When Se₂Sr₂Te in #139 (pressurized to 3 GPa) is calculated with HSE, the V/N is 29 Å3/atom.
We ran PET-OMat-S (machine-learned potential) on CoScSi₂Ti in #12 and found that its frequency of the lowest Γ-point optical mode (negative values denote imaginary frequencies) is 136.8 1/cm.
We ran r²SCAN on C₂SeTi₄Zr in #187 and found that its V/N is 15 Å3/atom.
When AgAl₂CuS₂Te₂ in #5 (P1-type order, 50% pairs of dissimilar atoms) is calculated with GGA-PBEsol, the theoretical E_g is 0.8 eV.
When Ge₅Sn₂Te₇ in #166 is calculated with r²SCAN, the ΔH_f is -0.1 eV/atom.
When C₂NbTa in #10 (ordered, space group P4/mmm) is calculated with r²SCAN, the unit-cell parameter a is 5.484 angstrom, the cell length b is 3.161 angstrom, the unit cell dimension c is 7.748 angstrom, the calculated density is 11.05 g cm⁻³ and the mean NN distance is 2.236 angstrom.
We ran r²SCAN on La3NbO7 in Pnma (+2.4% biaxial strain in the (100) plane) and found that its first-shell O bond distance (max.) is 2.487 angstrom and its (100) out-of-plane strain is -1.654 %.
We ran rev-vdW-DF2 on elemental nitrogen in #2 (uniaxially strained by +0.75% along [010]) (remark: doubtful) and found that its hole effective mass m_h* harmonically averaged over directions is 5.072 m_0.
When As2Te3 in C2/m is calculated with DFT-LDA (remark: doubtful: a label or description may not fit the structure that was computed), the G_H is 22.77 GPa and the modulus of elasticity (Hill average) is 58.39 GPa.
When B₃CFeMn₃ in #6 (biaxially strained by +2.4% in the (001) plane, cell otherwise fixed) is calculated with HISS, the density of states within about 0.2 eV of the Fermi energy is 0.186 states/eV per atom, the spin polarization around the Fermi energy is -2.20 % and the highest spin magnetic moment among all atomic sites is 3.253 μ_B.
We ran r2SCAN+D4 on C₁₀H₁₀Cl₆IN₂P in #12 and found that its theoretical E_g^dir is 2.340 eV.
When Al₂LaLi₃ in #191 (uniaxially strained by +0.5% along [112̄0]) is calculated with DFT-LDA (remark: doubtful: the cells may differ in a second way, such as a distortion that only some of them made, so their differences needn't come from the stated change), the density of states within about 0.2 eV of the Fermi energy is 0.715 states/eV per atom.
When Al₅Zn in #65 (at the lattice parameters of ZnGa₅) is calculated with PBEsol+D3(BJ), the density of states within about 0.2 eV of the Fermi energy is 0.401 states/eV per atom.
When O₅TaW in #15 is calculated with vdW-DF-cx, the density of states within about 0.4 eV of the Fermi energy is 0.333 states/eV per atom.
When NiSn₂Y in #63 is calculated with r²SCAN, the ΔH_f is -0.6 eV/atom.
When RbAuSe in Cmcm (+1% biaxial strain in the (001) plane) is calculated with GGA-PBEsol, the theoretical E_g is 1.7 eV.
We ran TM on Fe₃O₉Sr₂Y in #164 (remark: doubtful: it includes the strain energy of another functional's geometry) and found that its ΔH_f is -2.3 eV/atom.
We ran GAM on HfAu4Cd in C2/m and found that its density of states within about 0.2 eV of the Fermi energy is 0.352 states/eV per atom.
We ran DFT-LDA on AsInS₄ in #82 and found that its V/N is 23 Å3/atom.
When kawazulite (Bi₂SeTe₂) (uniaxially strained by -1.5% along [11̄00]) is calculated with HSE06+D3, the V/N is 32 Å3/atom.
We ran PET-OMat-S (machine-learned potential) on cubic germanium(II) telluride (pressurized to 8 GPa) and found that its V/N is 24 Å3/atom. Experiment gives GeTe (Fm-3m) at ambient pressure a volume of 26.81 Å³/atom (diffraction).
We ran PET-OMat-S (machine-learned potential) on MnIr5 in Cmmm and found that its G_H is 185.6 GPa, its modulus of elasticity (Hill average) is 442.8 GPa, its polycrystalline Poisson's ratio ν (Hill average) is 0.193, its longitudinal sound speed in the polycrystalline material is 4.952 km s⁻¹, its speed of sound (shear waves, polycrystal) is 3.054 km s⁻¹ and its θ_D from elastic constants is 414.9 K.
We ran PBEsol+SOC on C₁₈H₁₉Cl₂FeN₆O₃S₂ in #9 and found that its net magnetization is 0.0 μB per atom.
When CoFe in #12 is calculated with optB86b-vdW+SOC, the net magnetization is 0.3 μB per atom. When CoFe (Pm-3m) is measured, the saturation moment per atom is 2.42 μB (ordered alloy).
We ran DFT-LDA on Co₆P₄Zr in #187 (+1.2% isotropic strain within the (101̄0) plane) and found that its theoretical E_g is 0.0 eV.
When Ir₁₀TaV in #44 is calculated with r²SCAN, the density of states within about 0.4 eV of the Fermi energy is 0.845 states/eV per atom.
When barium titanium selenide in #221 is calculated with TM, the density of states within about 0.2 eV of the Fermi energy is 0.327 states/eV per atom.
We ran r²SCAN on antiperovskite Ca₃OSn in #221 (-1.5% isotropic strain within the (110) plane) and found that its energy relative to the unstrained structure is 5.144 meV/atom and its average in-plane stress (tensile positive) is -2.330 GPa.
We ran vdW-DF on PtTa₂Te₆ in #12 (pressurized to 2 GPa) and found that its density of states within about 0.2 eV of the Fermi energy is 0.423 states/eV per atom.
When Hg₆PbTe₈Zn in #6 is calculated with PET-OMAD-S (machine-learned potential), the frequency of the lowest Γ-point optical mode (negative values denote imaginary frequencies) is 10.68 1/cm.
When Co₆FeV in #187 is calculated with PET-OMat-S (machine-learned potential), the frequency of the lowest Γ-point optical mode (negative values denote imaginary frequencies) is 142.2 1/cm.
We ran mBJ on Au2GaAsSe4 in I-4 and found that its average electron effective mass is 0.37 m_0.